Calculated properties

Q: What does PET-OMat-S (machine-learned potential) give for Cd3Hg2S4Te (space group No. 160)?
A: The elastic constant C44 is 13.43 GPa, the Poisson's ratio (Hill average) is 0.352, the longitudinal speed of sound in a polycrystal is 3.375 km/s, the transverse speed of sound in a polycrystal is 1.612 km/s and the elastic Debye temperature is 177.2 K.

Q: What does SCAN give for Bi8O8STe3 (space group No. 123)?
A: The calculated band gap is 0.0 eV.

Task: estimate the r²SCAN+D3(BJ) result for Mo3S4Te2 (space group No. 156) (-1% isotropic strain within the (0001) plane).
Answer: strain normal to the (0001) plane 0.344 %

Q: What does HSE06+D3 give for rhombohedral sulphur (space group No. 148) (+0.75% isotropic strain within the (0001) plane)?
A: The strain normal to the (0001) plane is -0.588 %.

Task: estimate the PBEsol result for indium orthoniobate (space group No. 13) (uniaxial strain ε = +1.5% along [010]).
Answer: volume 12 Å³/atom
Experiment gives unstrained InNbO4 (P2/c) a volume of 11.96 Å³/atom (diffraction).

Q: What does r2SCAN give for Mo3Sb7 (space group Im-3m) (-2% uniaxial strain along [001])?
A: The calculated band gap is 0.0 eV.

Q: What does MS-B86bl give for GdMg2Pt9 (space group No. 166)?
A: The density of states within about 0.4 eV of the Fermi level is 0.626 states/eV per atom, the spin polarisation near the Fermi level is 0.80 % and the largest spin moment on one atom is 6.837 μB.

Task: estimate the r2SCAN result for Al5P2AsSb2 (space group R3m) (R3m order with 43% unlike pairs).
Answer: volume 24 Å³/atom

Task: estimate the PBEsol result for F6MgV (space group No. 225).
Answer: density of states within about 0.2 eV of the Fermi level 0.891 states/eV per atom, spin polarisation near the Fermi level 100 % and largest spin moment on one atom 0.963 μB

Q: What does BEEF-vdW give for CdPd2 (space group No. 12)?
A: The calculated band gap is 0.0 eV.

Q: What does MACE-MPA-0 (machine-learned potential) give for AgS2Sm (space group No. 166)?
A: The volume is 22 Å³/atom.

Task: estimate the r²SCAN-L result for MgSb2Sn2 (space group No. 36).
Answer: density of states within about 0.2 eV of the Fermi level 0.267 states/eV per atom

Task: estimate the r2SCAN result for Na6CrS4 (space group P63mc).
Answer: volume 22 Å³/atom

Task: estimate the r2SCAN result for Mg3N4PbSr (space group No. 8) (uniaxial strain ε = +1.5% along [001]).
Answer: electron effective mass 0.17 m_e

Task: estimate the r2SCAN result for Al6AsNP4 (space group No. 156).
Answer: formation energy -0.7 eV/atom

Task: estimate the MACE-MPA-0 (machine-learned potential) result for Cr3RuV2 (space group No. 166).
Answer: lowest optical phonon at the zone centre (negative if imaginary) 65.16 cm⁻¹

Q: What does M06-SX give for MnN2Sc6Zn (space group No. 155)?
A: The magnetic moment is 0.5 μB/atom.

Task: estimate the PET-OMat-S (machine-learned potential) result for Al2FeMg2S6 (space group No. 12).
Answer: volume 18 Å³/atom

Task: estimate the PBEsol result for Ta4V6GeSi (space group P-3m1) (+2% biaxial strain in the (0001) plane).
Answer: calculated band gap 0.0 eV

Task: estimate the r2SCAN result for foordite (tin niobate) (uniaxial strain ε = -2.4% along [100]).
Answer: hole mass (harmonic mean over directions) 0.894 m_e, energy relative to the unstrained cell 3.697 meV/atom and uniaxial stress, positive in tension -3.501 GPa

Q: What does PBEsol give for Ba6IrO (space group No. 162)?
A: The volume is 44 Å³/atom.

Task: estimate the PET-OMAD-S (machine-learned potential) result for Ga2Rh2Sn (space group No. 164).
Answer: volume 17 Å³/atom

Task: estimate the HSE06 result for Bi2NiU (space group No. 129) (remark: not the ground state).
Answer: calculated band gap 0.0 eV

Q: What does MACE-MPA-0 (machine-learned potential) give for InMgO6ScSi (space group No. 146) (remark: without LO-TO splitting)?
A: The highest zone-center phonon is 678 cm-1.